Simulation summary

Compound & Space group & System & Method & Remark & Result & experiment \\
\hline
Cs₂TlMnCl₆ (110) surface & No. 225 & thickness t = 7.5 Å & HSE & - & largest local magnetic moment (spin contribution) 3.798 μB & - \\
BaGa₂Ge₂ & No. 164 & copper-on-germanium substitution (CuGe), with 25% copper & BLYP & - & DOS near EF (about ±0.4 eV) 0.451 states/eV per atom & - \\
Ta₄Rh (110) surface & No. 87 & thickness t = 15.1 Å & HSE & - & E_vac − EF 4.05 eV & - \\
Ag₅ZnIn & No. 123 & - & HSE & - & DOS near EF (about ±0.4 eV) 0.297 states/eV per atom & - \\
Sn₅GeN₈ & No. 166 & - & GGA-PBEsol & - & empirically predicted hardness HV 15.40 GPa; polycrystalline P-wave velocity 6.607 km/s; isotropic aggregate VS 3.743 km/s; elastic Debye temperature θD 531.4 K & - \\
copper indium disulfide (112̄0) surface & No. 160 & thickness t = 7.8 Å & r2SCAN+D4 & - & CBM depth below vacuum 4.36 eV & CuInS2 (chalcopyrite, I-42d): electron affinity 4.04 eV \\
Ba₃Au₂Zn₂P₄ & No. 164 & copper-on-zinc substitution (CuZn), 1 of 8 replaced & PET-OMat-S (machine-learned potential) & - & substitution energy E_sub 0.60 eV & - \\
In₂Sb₂S₃Te₃ & No. 6 & - & r2SCAN+D3(BJ) & - & average spacing between neighboring layers 9.679 Å & - \\
NiAs-type niobium(II) sulfide (101̄0) surface & No. 194 & thickness t = 16.9 Å & r²SCAN & - & mean distance to the closest neighbouring atom 2.463 Å; film thickness (nucleus to nucleus) 16.25 Å; closest atom–atom distance 2.355 Å & - \\
NbWAl₆ (010) surface & No. 12 & thickness t = 3.9 Å & GGA-PBEsol & - & DOS near EF (about ±0.2 eV) 0.929 states/eV per atom & - \\
Ti₅In₃ & No. 65 & neutral indium self-interstitial (Inᵢ), 32-atom simulation cell, In-rich chemical potentials & DFT-LDA & doubtful: it includes the strain energy of another functional's geometry & E_f 1.83 eV & - \\
SrRhZnIn & R3m & - & GGA-PBEsol & - & elastic Debye temperature θD 206.8 K & - \\
YGe & I41/amd & (001) surface, 21.3 Å film & HSE & - & theoretical bandgap 0.00 eV & bulk YGe (Cmcm): band gap 0 eV (metallic, no gap) \\
Sc₄PdGa₃ (110) surface & No. 123 & thickness t = 11.7 Å & r²SCAN & - & mean distance to the closest neighbouring atom 2.839 Å; film thickness (nucleus to nucleus) 9.744 Å; closest atom–atom distance 2.637 Å & - \\
Zr₃TiN₄ & No. 2 & - & HSE & - & DOS near EF (about ±0.4 eV) 0.323 states/eV per atom & - \\
CuCd₂InS₄ & No. 42 & - & HSE & - & median optical transition energy 6.277 eV & - \\
vacancy-ordered double perovskite rubidium hexachlorozirconate & No. 225 & neutral hydrogen in an interstitial position (Hᵢ), simulation box of 36 atoms & r²SCAN & - & maximum displacement of a host atom from its unrelaxed position 0.580 Å & - \\
wurtzite aluminium antimonide & - & - & PET-OMAD-S+D3(BJ) (machine-learned potential) & - & cell volume per atom 28.2 Å³ per atom & AlSb (F-43m): volume 28.86 Å³/atom (diffraction) \\
In₅GaSb₆ & No. 25 & - & optB88-vdW & - & theoretical gap between the highest occupied and lowest unoccupied levels 0.000 eV & - \\
MgAgInSe₃ (010) surface & No. 8 & thickness t = 6.4 Å & r²SCAN & - & theoretical bandgap 1.64 eV & - \\
Pb₃Cd₄S₅Se₂ & No. 1 & tin-on-lead substitution (SnPb) (site 3 of 3), 1 of 6 replaced & DFT-LDA & - & theoretical max. energy gap near EF 0.586 eV; theoretical gap between the highest occupied and lowest unoccupied levels 0.586 eV & - \\
Cs₄ZnAs₂ (112̄0) surface & No. 166 & thickness t = 6.2 Å & HISS+SOC & - & theoretical bandgap 0.99 eV & - \\
hexagonal indium mononitride & - & manganese-on-indium substitution (MnIn), with 12.5% manganese & r²SCAN & - & net magnetic moment of the simulation cell (spin only) 3.984 μB; largest local magnetic moment (spin contribution) 3.522 μB & - \\
β-molybdenum digermanide & No. 139 & zinc-on-germanium substitution (ZnGe), 1 of 18 replaced & r²SCAN & doubtful: the average over energy may be far from the value at the Fermi level itself, and can even change the other way & DOS near EF (about ±0.4 eV) 0.296 states/eV per atom & - \\